[MACE-MPA-0 (machine-learned potential)] TaRuCoCu in Pmmm: atomic volume = 13.4 Å³/atom
[HSE] Zr2BiAs in R-3m: atomic volume = 23.0 Å³/atom
[MEAM (force field)] MnCo7 in Fm-3m, (110)-plane biaxial strain: +0.5%: atomic volume = 11.2 Å³/atom
[GGA-PBEsol] BaSrScNbO6 in R3: atomic volume = 13.4 Å³/atom
[GGA-PBEsol] Ag2InO4 in I4_1/a: atomic volume = 11.9 Å³/atom
[r²SCAN+SOC] potassium tantalate in Pm-3m: atomic volume = 12.7 Å³/atom; vs lab value: volume = 12.69 Å³/atom (298 K, diffraction)
[HISS] InNiGaF6 in P312: atomic volume = 16.1 Å³/atom
[GGA-PBEsol] tin in Pm-3n: atomic volume = 26.8 Å³/atom; vs lab value: Sn (I41/amd): volume = 27.06 Å³/atom (298 K, diffraction)
[rev-vdW-DF2] Ga7AlSe5S3 in P3m1, at 2 gigapascals: atomic volume = 22.5 Å³/atom
[r²SCAN+SOC] K2TaAlO6 in Fm-3m, -4.5% [001] uniaxial strain: atomic volume = 11.6 Å³/atom
[HSE06+D3] FeNb2S6 in Cm, -0.8% [010] uniaxial strain: atomic volume = 18.0 Å³/atom
[mBEEF] In2Al2PAs3 in Cmm2, -3% biaxial strain in the (001) plane: atomic volume = 24.0 Å³/atom
[r²SCAN+D3(BJ)] C5H8NO3PS in P2_1/c, at 3 gigapascals: atomic volume = 8.9 Å³/atom; vs lab value: C5H8NO3PS (P21/c) at ambient pressure: volume = 10.47 Å³/atom (180 K, diffraction)
[GGA-PBEsol] RuCuAl4 in P4/mmm, (001)-plane biaxial strain: +0.75%: atomic volume = 16.4 Å³/atom
[GFN1-xTB (tight binding)] Ga2AlP3 in Cm, at 2 GPa: atomic volume = 21.5 Å³/atom
[r²SCAN] YPt5As in P4/mmm: atomic volume = 17.1 Å³/atom
[GGA-PBEsol] Hf4InBi in Cmmm: atomic volume = 21.7 Å³/atom
[SG4] Y3Co in Cmcm, at 6 gigapascals: atomic volume = 22.7 Å³/atom
[GGA-PBEsol] TiW2CrN4 in P3m1, P3m1 order with 4% unlike pairs: atomic volume = 9.4 Å³/atom
[MACE-MPA-0 (machine-learned potential)] Mn6C2O in P4_2/mnm: atomic volume = 14.1 Å³/atom
[rev-vdW-DF2] orpiment (As2S3) in P21/c, +2% biaxial strain in the (010) plane: atomic volume = 23.4 Å³/atom; vs lab value: unstrained As2S3 (P21/c): volume = 23.38 Å³/atom (diffraction)
[PET-OMAD-S (machine-learned potential)] InGa4PAs4 in R3m: atomic volume = 23.2 Å³/atom
[r²SCAN+D3(BJ)] C9H8ClNO3 in P-1, at 3 gigapascals: atomic volume = 8.9 Å³/atom; vs lab value: C9H8ClNO3 (P-1) at ambient pressure: volume = 10.76 Å³/atom (120 K, diffraction)
[r²SCAN] Y2AuMg in Fm-3m: atomic volume = 24.7 Å³/atom